According to r2SCAN meta-GGA, B2 nickel monoaluminide has a mean density of states in a window of roughly ±0.2 eV centred on E$_F$ of 0.397 states/eV per atom and an avg. Fermi velocity v$_F$ of 7.626 10⁵ m/s.

At the PET-OMAD-S (machine-learned potential) level, cubic scandium nitride (at 1.5 GPa) shows an incompressibility of 198 GPa. Experiment gives ScN (Fm-3m) a bulk modulus of 221 GPa (powder, synchrotron XRD in a diamond anvil cell to 53.9 GPa).

According to r²SCAN+rVV10, antifluorite Li2Te [Fm-3m] (at 3 GPa) has an atomic volume of 20.8 A^3/atom. Measurements on Li2Te (Fm-3m) at ambient pressure find a volume of 22.93 Å³/atom (diffraction).

At the DFT (PBEsol) level, A15 Zr$_3$Au shows a mean density of states in a window of roughly ±0.2 eV centred on E$_F$ of 1.073 states/eV per atom, a Hill-averaged shear modulus G$_H$ of 59.73 GPa, a polycrystalline Young's modulus (Hill) of 155.3 GPa, a stiffness matrix element C11 of 241.8 GPa, a stiffness matrix element C12 of 73.49 GPa and a stiffness matrix element C44 of 47.34 GPa.

According to DFT (PBEsol), Hg2Ge [Fm-3m] has a stiffness matrix element C44 of 1.19 GPa and a polycrystalline Poisson's ratio ν (Hill average) of 0.476.

According to WC, B2 TiRu has a mean density of states in a window of roughly ±0.2 eV centred on E$_F$ of 0.255 states/eV per atom, an avg. Fermi velocity v$_F$ of 7.346 10⁵ m/s, an orientationally averaged unscreened plasma frequency of 4.986 eV and a ρ × λ (directional average) of 14.42 10⁻¹⁶ Ω m².

At the DFT (PBEsol) level, cubic Sc3AgN [No. 221] (cell parameters taken from Sc3InN) shows a mean density of states in a window of roughly ±0.2 eV centred on E$_F$ of 1.469 states/eV per atom, an orientationally averaged unscreened plasma frequency of 2.146 eV and a ρ × λ (directional average) of 11.74 10⁻¹⁶ Ω m².

According to DFT (PBE), MgBe [Pmma] has a mean density of states in a window of roughly ±0.4 eV centred on E$_F$ of 0.243 states/eV per atom.

At the r2SCAN meta-GGA level, TiCuAl [I4mm] shows a mean density of states in a window of roughly ±0.2 eV centred on E$_F$ of 0.652 states/eV per atom, an avg. Fermi velocity v$_F$ of 3.286 10⁵ m/s, a Hill-averaged shear modulus G$_H$ of 70.06 GPa, a polycrystalline Young's modulus (Hill) of 178.9 GPa, a stiffness matrix element C11 of 184.2 GPa and a stiffness matrix element C12 of 105.8 GPa.

According to GW (G0W0@PBEsol), wurtzite gallium nitride (-3% biaxial strain in the (0001) plane) has a calculated band-gap energy of 3.26 eV. When unstrained GaN (P63mc) is measured, the band gap is 3.4 eV (bulk).

At the PET-OMAD-S (machine-learned potential) level, Sc$_4$Ni$_3$PdSb$_4$ [P$\bar{4}$3m] shows an atomic volume of 19.0 A^3/atom.

At the DFT (PBEsol) level, smithsonite (zinc carbonate) shows a birefringence Δn (n$_e$ − n$_o$) of -0.255. Measurements on it find a size of the birefringence of 0.228 (smithsonite, at 589 nm).

At the RPBE level, CuRhAl$_2$ [P4/mmm] shows a mean density of states in a window of roughly ±0.2 eV centred on E$_F$ of 0.384 states/eV per atom and an avg. Fermi velocity v$_F$ of 6.684 10⁵ m/s.

According to WC, BeZnSe2 [R3m] (+0.5% biaxial strain in the (0001) plane) has a strain energy E$_s$ of 0.319 meV/atom and a mean in-plane stress σ$_∥$ (positive = tensile) of 0.725 GPa.

According to MACE-MPA-0 (machine-learned potential), TiAgCuAl [P4mm] (remark: without LO-TO splitting) has an ω$_{max}$(Γ) of 296 cm⁻¹.

At the DFT (PBE) level, BeZnS2 [P-4m2] shows a calculated min. direct gap of 3.193 eV.